Computed values

With SCAN, we obtain for Sc<sub>2</sub>AlN<sub>3</sub> (#12) (C2/m order with 39% unlike pairs) a calculated bandgap energy of 0.70 eV. Calculations on Ta<sub>3</sub>SbN<sub>4</sub>O<sub>4</sub> (#8) with DFT (r2SCAN) yield an electron band mass of 1.65 m0. Calculations on MnSeO4 (Cmcm) (spins ferromagnetic) with DFT-PBEsol yield a net spin moment of 0.83 μB/atom. With HSE06@PBE, we obtain for AlB<sub>3</sub>N<sub>4</sub> (#25) a calculated smallest valence-to-conduction band gap at the same k-point of 4.261 eV. Calculations on MoRe (#166) (at 16 GPa) with optB88-vdW yield a DOS near E<sub>F</sub> (about ±0.2 eV) of 0.857 states/eV per atom and an average v<sub>F</sub> of 6.830 10⁵ m/s. Calculations on Mo<sub>2</sub>SSe<sub>2</sub>Te (#156) (P3m1 order with 27% unlike pairs) with r2SCAN+D3(BJ) yield an average volume per atom of 20.9 Å³/atom. Calculations on CdZnSeTe (#160) with DFT (LDA) yield a calculated bandgap energy of 0.50 eV. Calculations on La2TiScO6 (R-3) with SevenNet-0 (machine-learned potential) yield a formation energy per atom of -3.38 eV atom⁻¹. With PET-OMAD-S (machine-learned potential), we obtain for rocksalt NbC a G<sub>H</sub> of 133.9 GPa, an isotropic Young's modulus in the Voigt–Reuss–Hill (VRH) scheme of 343.7 GPa, a c<sub>11</sub> of 535.1 GPa, a c<sub>12</sub> of 129.5 GPa, a c<sub>44</sub> of 100.8 GPa and a Poisson's ratio (Hill) of 0.284. In experiments on NbC (Fm-3m), the shear modulus is 188 GPa (B1, 300 K), the Young's modulus is 580 GPa, the C11 is 620 GPa (rock salt, single crystal), the C12 is 200 GPa (rock salt, single crystal), the C44 is 150 GPa (rock salt, single crystal) and the Poisson's ratio is 0.22 (298 K). With PBE0, we obtain for ScAu<sub>2</sub>FeO<sub>4</sub> (#12) a calculated bandgap energy of 2.07 eV. With hybrid DFT (HSE06), we obtain for a sheet of ScInS3 (on the lattice of ScInSe3) a calculated smallest valence-to-conduction band gap at the same k-point of 1.815 eV. Calculations on NaAu<sub>3</sub>S<sub>2</sub> (#227) with DFT (LDA) yield a min. optical phonon freq. at Γ (imag. as negative) of -37.38 1/cm. With DFT-PBE, we obtain for MoTi (Pm-3m) (on the lattice of NbTi) a bulk modulus B<sub>0</sub> of 116 GPa. Calculations on KSbO3 (R-3) with r2SCAN+rVV10 (remark: doubtful) yield a direction-averaged hole mass m<sub>h</sub> (harmonic mean) of 4.068 m0. Calculations on ZrNF (#216) (-1% uniaxial strain along [001]) with HSE06@PBE yield a calculated bandgap energy of 4.86 eV. With SCAN, we obtain for HfTiNbN<sub>3</sub> (#44) (remark: doubtful: it includes the strain energy of another functional's geometry) a formation energy per atom of -1.64 eV atom⁻¹. Calculations on SrSnS2 (P21/c) with DFT (r2SCAN) (remark: doubtful: it includes the strain energy of another functional's geometry) yield a formation energy per atom of -1.47 eV atom⁻¹. With revPBE, we obtain for 2H-Si (-0.75% biaxial strain in the (0001) plane) (remark: without LO-TO splitting) a highest Γ-point phonon frequency of 502 1/cm. Experiment gives unstrained Si (4-layer polytype, P63/mmc) a highest zone-centre phonon of 516 cm⁻¹ (powder, Raman at room temperature). With SCAN, we obtain for HfZrTi<sub>2</sub>O<sub>8</sub> (#6) (remark: doubtful: it includes the strain energy of another functional's geometry) a formation energy per atom of -3.58 eV atom⁻¹. Calculations on Li2VCrO4 (C2/m) (+3% uniaxial strain along [001]) with DFT (LDA) yield a net spin moment of 0.00 μB/atom. Calculations on α-LiH2N (I-4) (at 6 GPa) with AM05 yield a calculated bandgap energy of 4.00 eV. With GW (G₀W₀@PBEsol), we obtain for Ge<sub>2</sub>Si (#12) (at 2 GPa) a calculated smallest valence-to-conduction band gap at the same k-point of 1.467 eV. Calculations on WTiO<sub>4</sub> (#31) (+2.4% shear strain between [010] and [001]) with DFT (r2SCAN) (remark: doubtful: the average over energy may be far from the value at the Fermi level itself, and can even change the other way) yield a DOS near E<sub>F</sub> (about ±0.4 eV) of 0.402 states/eV per atom. Calculations on a sheet of GeSnSe<sub>4</sub> (+1.6% biaxial strain in its plane) with DFT-PBE yield an ionization potential (IP) of 5.97 eV.